Computed values

| Compound | Symmetry | Case | Theory | Remark | Result | experiment |
|---|---|---|---|---|---|---|
| ReVNb₂ | P2/m | +2% strain along [010], no Poisson relaxation | DFT-PBEsol | - | mean nearest-neighbour (NN) spacing 2.696 Å; min. Re–1NN distance 2.699 Å; distance from Re to its farthest first-shell neighbor 2.755 Å | - |
| cesium magnesium iodide | P6₃/mmc | - | DFT-PBE | - | V/N 43.7 Å³ per atom | - |
| Ag₂LiSb | Fm3̄m | - | DFT-PBEsol | - | V/N 18.3 Å³ per atom | - |
| In₃Au₃Zr₂ | Amm2 | - | SevenNet-l3i5 (machine-learned potential) | without LO-TO splitting | top zone-centre optical mode 172 1/cm | - |
| Na3As-type sodium antimonide | - | +0.75% biaxial strain parallel to (0001) | DFT-HSE06 | - | calculated Eg^dir 1.029 eV | Na3Sb (hexagonal, P63/mmc): band gap = 1.1 eV (n-type photocathode) |
| PbGeI₄ | C2/m | - | PET-OMat-S (machine-learned potential) | without LO-TO splitting | top zone-centre optical mode 90 1/cm | - |
| zinc manganite | Imma | - | MS2 | - | net spin moment 0.29 μ_B/atom | - |
| Al₆P₅As | P4̄m2 | - | DFT-PBEsol | - | V/N 20.8 Å³ per atom | - |
| ordered Ge₀.₅Si₀.₅C | P6₃mc | using the TiSiC₂ cell parameters | GW (G0W0 from PBEsol) | - | calculated Eg^dir 3.959 eV | - |
| GaMnCu₂Se₄ | I4̄ | [001] axis strained uniaxially by +0.5% | MACE-MPA-0 (machine-learned potential) | - | E(ε) − E(0) 0.054 meV/atom; σ (uniaxial, tension positive) 0.151 GPa | - |
| Si4C3Ge | Cm | -4.5% uniaxial strain along [100] | MACE-MPA-0 (machine-learned potential) | - | V/N 12.7 Å³ per atom | - |
| Y2AlBN4 | Cm | - | DFT-PBE | - | cell length a 11.21 Å; lattice parameter b 3.472 Å; c lattice constant 6.207 Å; volumetric mass density 4.208 g/cm^3; mean nearest-neighbour (NN) spacing 1.782 Å; interaxial angle β in the conventional cell 117.4 degrees | - |
| Ga6AlAs6Sb | Cm | +1.6% biaxial strain in the (001) plane, other dimensions held | HSE06@PBE | - | calculated Eg^dir 0.782 eV | - |
| ordered PtGe₀.₃₇₅Si₀.₆₂₅ | Pm | - | DFT-PBE | - | min. Si–1NN distance 2.410 Å; distance from Si to its farthest first-shell neighbor 2.959 Å | - |
| ZnMgNa₂As₂ | P4̄m2 | -2% biaxial strain parallel to (001) | DFT (LDA) | - | E(ε) − E(0) 5.356 meV/atom; average in-plane stress (σxx + σyy)/2 (tensile > 0) -2.242 GPa | - |
| monoclinic Nb6C5 | C2/m | +2.4% biaxial strain in the (001) plane, other dimensions held | DFT-PBEsol | doubtful | E(ε) − E(0) 23.09 meV/atom | - |
| ordered Sn₀.₅Ge₀.₅Se | Cmc2₁ | - | DFT-HSE06 | doubtful: the step to a band edge, which was taken from another method's bands, may not hold here | calculated band gap Eg 0.36 eV | - |
| SrBaNBr | R3m | - | HSE06@PBE | - | calculated Eg^dir 2.592 eV | - |
| RbPbIClBr | Pmmm | - | DFT-PBEsol | - | V/N 41.4 Å³ per atom | - |
| rutile iridium oxide | - | - | DFT (LDA) | without LO-TO splitting | top zone-centre optical mode 794 1/cm | highest zone-centre phonon = 752 cm⁻¹ (rutile, Raman scattering) |
| Cs2PbMgBr6 | Pmm2 | - | DFT (LDA) | - | electron effective mass 0.23 m_e | - |
| berthierite (FeSb2S4) | Pnma | +2.4% biaxial strain in the (001) plane, other dimensions held | DFT-r2SCAN | - | calculated Eg^dir 0.983 eV | - |
| CrNbHfN₃ | P3m1 | - | SevenNet-l3i5 (machine-learned potential) | - | V/N 10.5 Å³ per atom | - |
| paraelectric LiNbO3 | R-3c | at 3 GPa | DFT-PBEsol | doubtful | hole effective mass (harmonic mean over directions) 1.723 m_e | - |
| PtZrS₂Se₂ | - | isolated sheet | DFT-PBEsol | - | electron effective mass 0.41 m_e | - |
| 2H-molybdenum ditelluride | P6₃/mmc | at 1.5 GPa | r²SCAN+rVV10 | without LO-TO splitting | top zone-centre optical mode 296 1/cm | MoTe2 (P63/mmc) at ambient pressure: highest zone-centre phonon = 290 cm⁻¹ (micro-Raman) |
| AlFeTm | Amm2 | - | DFT-PBE | - | V/N 17.5 Å³ per atom | - |
| PdFeB₂ | I4̄m2 | - | SCAN | - | density of electronic states g(E) within roughly 0.2 eV on either side of the Fermi level 0.323 states/eV per atom; spin polarization near the Fermi level 14.96 %; maximum local spin moment 1.448 Bohr magnetons | - |
| AlRu₂Ti | P4/mmm | [001] axis strained uniaxially by +2% | SevenNet-0 (machine-learned potential) | without LO-TO splitting | top zone-centre optical mode 328 1/cm | - |
| Al₂InSb₂As | Imm2 | - | PET-OMat-S (machine-learned potential) | - | Voigt–Reuss–Hill shear modulus 26.87 GPa; Young's modulus E in the Hill approximation 68.24 GPa | - |
| Al₃As₂Sb | P3m1 | [0001] axis strained uniaxially by +0.75% | HSE06@PBE | - | calculated Eg^dir 1.342 eV | - |
| CuAu-ordered In₀.₅Ga₀.₅Sb | P4̄m2 | [100] axis strained uniaxially by +1.6% | PET-OMat-S (machine-learned potential) | - | E(ε) − E(0) 1.443 meV/atom; σ (uniaxial, tension positive) 0.869 GPa | - |